DFT results

Q: What does r²SCAN give for a zinc-on-nickel substitution in Ni<sub>2</sub>CoTi (No. 123) (1 in 16) (remark: doubtful)?
A: The substitutional energy is 0.49 eV.

Task: estimate the HISS result for the (010) facet of VTi<sub>2</sub>Si<sub>3</sub> (No. 38) (9.3 Å film).
Answer: workfunction 4.42 eV

Q: What does HSE06+D3(BJ) give for a vanadium-on-tin substitution in SnZr<sub>2</sub>HfSe<sub>8</sub> (No. 164) (1 in 4) (remark: doubtful: it includes the strain energy of another functional's geometry)?
A: The substitutional energy is -0.54 eV.

Q: What does r²SCAN give for the (10-10) facet of Ga<sub>2</sub>Au<sub>2</sub>MgSr (No. 164) (11.6 Å film) (remark: doubtful)?
A: The near-Fermi-level density of states (DOS, window half-width ≈ 0.2 eV) is 0.480 states/eV per atom.

Q: What does r2SCAN+SOC give for the (10-10) surface of HfIrIn (P-62m) (22.1 Å film)?
A: The surface formation energy is 1.95 J/m^2.

Task: estimate the r²SCAN result for a sodium-on-germanium substitution in kesterite CZGS (No. 82) (1 in 4).
Answer: calculated widest DOS gap near the Fermi level E<sub>F</sub> 0.830 eV and calculated HOMO-LUMO gap 0.000 eV
Experiment gives undoped Cu2ZnGeS4 (I-4) a band gap of 2.07 eV (300 K, optical transmission).

Task: estimate the HISS result for the (11-20) facet of Ga<sub>5</sub>PAs<sub>3</sub>Sb (No. 160) (8.1 Å film).
Answer: calculated band-gap energy 1.74 eV

Task: estimate the r²SCAN result for P substituting for Sb (6-fold site) in YPd6Sb4 (P-6m2) (1 in 12).
Answer: unit-cell edge length a 7.660 Å, unit cell dimension c 4.141 Å, avg. dopant–NN distance (6 neighbors) 2.561 Å and relative variation of the volume per atom -1.401 %

Q: What does HSE06 give for the (110) surface of TaNbW2 (Fm-3m) (4.5 Å film)?
A: The workfunction is 4.69 eV.

Q: What does r²SCAN give for the (100) facet of Ag<sub>2</sub>CaGe<sub>2</sub> (No. 139) (8.6 Å film)?
A: The surface formation energy is 0.99 J/m^2.

Task: estimate the AM05 result for a lithium-on-zinc substitution in Al<sub>3</sub>ZnRu<sub>2</sub> (No. 123) (1 in 4) (remark: doubtful: it includes the strain energy of another functional's geometry).
Answer: substitutional energy 0.05 eV

Task: estimate the PBEsol result for the (001) facet of scheelite rubidium perrhenate (6.5 Å film).
Answer: ionization energy 7.45 eV

Q: What does PBEsol+DMFT give for the (100) facet of HfFeMnSi<sub>2</sub> (No. 119) (3.7 Å film)?
A: The calculated band-gap energy is 0.00 eV.

Task: estimate the PBEsol result for SnGe2SiO8 (P2/m).
Answer: K<sub>0</sub> 231 GPa

Q: What does LC-ωPBE give for a neutral selenium monovacancy (next to 1 Cd and 3 Zn) in Zn<sub>4</sub>Cd<sub>3</sub>Se<sub>7</sub> (No. 146) (28-atom cell)?
A: The calculated widest DOS gap near the Fermi level E<sub>F</sub> is 6.228 eV and the calculated HOMO-LUMO gap is 6.228 eV.

Q: What does HSE06 give for a neutral indium monovacancy in In<sub>2</sub>Cu<sub>3</sub> (No. 164) (45-atom cell) (remark: doubtful)?
A: The near-Fermi-level density of states (DOS, window half-width ≈ 0.4 eV) is 0.190 states/eV per atom.